According to HSE06, Mn₃TeO₆ [R3̄] has a theoretical direct band gap of 2.69 eV, a theoretical band gap including spin-orbit coupling of 2.70 eV, a calculated density of 5.33 g/cc and a decomposition energy (negative if stable) of 17 meV per atom. When Mn3TeO6 (R-3) is measured, the optical gap is 2.6 eV (from a plot for an indirect gap, at room temperature, by diffuse reflectance, on a powder) and the density is 5.19 g/cm³ (Mg3TeO6 type, pycnometry). According to HSE06, MnPt₂Se₆ [C2/m] has a theoretical direct band gap of 0.70 eV. At the HSE06 level, CuPN₂ [I4̄2d] shows a theoretical direct band gap of 3.64 eV. At the HSE06 level, AgGa(SeO4)2 [C2/m] shows a theoretical direct band gap of 3.52 eV, a calculated density of 4.51 g/cc and a decomposition energy (negative if stable) of -4 meV per atom. According to HSE06, Cu₃VS₄ [P4̄3m] has a theoretical direct band gap of 2.38 eV, a calculated density of 3.77 g/cc and a decomposition energy (negative if stable) of -101 meV per atom. When Cu3VS4 (P-43m) is measured, the density is 3.86 g/cm³ (sulvanite). At the HSE06 level, K₂PbO₃ [Cmc2₁] shows a theoretical direct band gap of 2.75 eV. At the HSE06 level, IOF3 [P212121] shows a theoretical direct band gap of 4.96 eV. At the HSE06 level, TiSn₃O₈ [Immm] shows a theoretical direct band gap of 3.76 eV. At the HSE06 level, Li₂MgZrO₄ [I4̄m2] shows a theoretical direct band gap of 4.93 eV. According to HSE06, Mg₆SeS₅ [C2/m] has a theoretical direct band gap of 3.63 eV, a theoretical band gap including spin-orbit coupling of 3.48 eV, a calculated density of 2.96 g/cc and a decomposition energy (negative if stable) of 10 meV per atom. According to r²SCAN+rVV10, AcAs [Fm3̄m] has a theoretical direct band gap of 0.49 eV. According to r²SCANh, MgHg₂Se₃ [Cc] has a theoretical direct band gap of 1.06 eV, a theoretical band gap including spin-orbit coupling of 0.96 eV, a calculated density of 6.51 g/cc and a decomposition energy (negative if stable) of 11 meV per atom. According to HSE06, CdSc₂S₄ thiospinel has a theoretical direct band gap of 1.97 eV. When CdSc2S4 (Fd-3m) is measured, the band gap is 2.3 eV (spinel). At the HSE06 level, Ge₅As₂Te₈ [P3̄m1] shows a theoretical direct band gap of 0.34 eV. At the HSEsol level, CdBeS₂ [I4̄2d] shows a theoretical direct band gap of 3.54 eV, a calculated density of 4.16 g/cc and a decomposition energy (negative if stable) of 36 meV per atom. At the HSE06 level, Y₂Ge₂O₇ [P4₃2₁2] shows a theoretical direct band gap of 5.82 eV. At the HSE06 level, TlNdTe4 [P4/nbm] (remark: 4f levels left out) shows a theoretical direct band gap of 1.61 eV and a theoretical band gap including spin-orbit coupling of 0.52 eV. At the HSE06 level, TlSbP2S6 [P21] shows a theoretical direct band gap of 2.68 eV. When TlSbP2S6 (P21) is measured, the band gap is 2.34 eV (powder, diffuse reflectance). According to HSE06, YMg₂Cr₃S₈ [R3̄m] has a theoretical direct band gap of 2.73 eV and a theoretical band gap including spin-orbit coupling of 2.54 eV. According to HSE06, Rb₂HgSnTe₄ [I4̄2m] has a theoretical direct band gap of 1.58 eV. According to HSE06, Mn₇F₁₆ [R3̄] has a theoretical direct band gap of 1.47 eV. According to r²SCAN0, Rb₃YF₆ [P2₁/c] has a theoretical direct band gap of 9.75 eV, a calculated density of 3.70 g/cc and a decomposition energy (negative if stable) of 9 meV per atom. According to HSE06, Cd4ZnO5 [I-4] has a theoretical direct band gap of 1.14 eV. When Cd0.8Zn0.2O (alloy, Fm-3m) is measured, the optical gap is 2.52 eV (film, Optical gap). According to HSE06, Cd2ZnTe2Se [Cmc21] has a theoretical direct band gap of 1.69 eV and a theoretical band gap including spin-orbit coupling of 1.47 eV.